First-principles data

With BEEF-vdW, we obtain for Zr2Ti4GeAs2 in Amm2 (at 3 GPa) a density of electronic states g(E) within roughly 0.2 eV on either side of the Fermi level of 0.520 states/eV per atom. Calculations on Rb2NiF5 in P4/mmm (spins ferromagnetic) with DFT-PBEsol yield a total magnetic moment per atom of 0.01 μB/atom. Calculations on M-type gadolinium orthotantalate in C2/c, No. 15 with HLE17 yield a total magnetic moment per atom of 1.17 μB/atom. Experimentally, it has a saturation moment per atom of 1.147 μB (powder, saturating magnetisation at 2 K and 9 T). Calculations on orthorhombic tantalum(V) oxide in Cmmm, No. 65 (+1.8% shear deformation between [001] and [100]) with MACE-MPA-0 (machine-learned potential) yield a strain energy of 0.991 meV atom⁻¹ and a shear stress τ of 1.241 GPa. With DFT-HSE06, we obtain for trigonal LaZrCo2Ge2 in P-3m1, No. 164 (remark: doubtful: it includes the strain energy of another functional's geometry) a formation energy from the elements of -0.52 eV/atom. With rVV10, we obtain for tetragonal Nb5Te2 in I4/mmm, No. 139 a C33 of 75.43 GPa, a C44 of 8.67 GPa and a νH of 0.352. Calculations on Cs2Hg2Br2I3Cl in Pm (+1.6% uniaxial strain along [001], other dimensions held) with RS-DDH (remark: doubtful: the cell may not be fully relaxed) yield a calculated VBM–CBM gap of 4.05 eV. Calculations on monoclinic BeSnPBi in Cc, No. 9 with PET-OMAD-S (machine-learned potential) yield a B0 of 57 GPa. With DFT-PBEsol, we obtain for monoclinic Co4Ni3Cu in P2/m, No. 10 a density of electronic states g(E) within roughly 0.2 eV on either side of the Fermi level of 1.061 states/eV per atom, a spin polarization near EF of -70.05 % and a largest on-site spin moment of 1.689 μ_B. With DFT-PBEsol, we obtain for IrPtNi2Al4 in R-3m (remark: without LO-TO splitting) a highest optical phonon frequency at Γ of 337 cm^-1. With HSE06+D3, we obtain for monoclinic C6H4Te4 in P21/c, No. 14 a crystallographic density Dx of 3.664 g/cm^3, a mean nearest-neighbour distance of 1.405 Å, an a-axis lattice constant of 14.57 Å, a unit-cell parameter b of 4.544 Å, a c-axis lattice parameter of 20.05 Å and an angle between the a and c axes of the conventional cell of 126.8 deg. Calculations on CoPtNi6 in P-6m2 with PET-OMat-S (machine-learned potential) (remark: without LO-TO splitting) yield a highest optical phonon frequency at Γ of 280 cm^-1. Calculations on C6F4S4 in P21/c with DFT (LDA) yield a conduction-band effective mass of 1.59 m_0. With DFT-r2SCAN, we obtain for hexagonal LaAuAl in P-6m2, No. 187 a density of electronic states g(E) within roughly 0.2 eV on either side of the Fermi level of 0.796 states/eV per atom and a ⟨vF⟩ of 3.552 10⁵ m/s. With DFT-PBEsol, we obtain for PdTe in P63mc a V/N of 25.4 Å3/atom. Experiment gives PdTe (P63/mmc) a volume of 21.17 Å³/atom (diffraction). Calculations on MgRuNi2C in P4/mmm with MACE-MPA-0 (machine-learned potential) yield a formation energy from the elements of -0.09 eV/atom.